DFT results

formula; symmetry; system; measured; method; theoretical E_g [eV]
lutetium pyrosilicate; Fd-3m; -; Lu2Si2O7 (C2/m): optical gap 7.15 eV (10 K, exciton peak in synchrotron VUV luminescence excitation); r2SCAN0+SOC; 8.1
BaLa2Ni; R3m; -; -; BLYP; 0.0
Ga3TiV2; Cmmm; under uniaxial strain of +2.4% in the [010] direction; -; HSE; 0.0
NiAu2CuSn2; Immm; at 16 GPa; -; HSE; 0.0
indium(III) nitride; F-43m; +1.6% biaxial strain parallel to (001); unstrained InN (zincblende, F-43m): band gap 0.61 eV (direct); HSE; 0.4
N2S2Sr5; C2/m; -; -; r²SCAN; 1.1
Ga2N5Sc3; C2/m; -; -; mBEEF; 1.4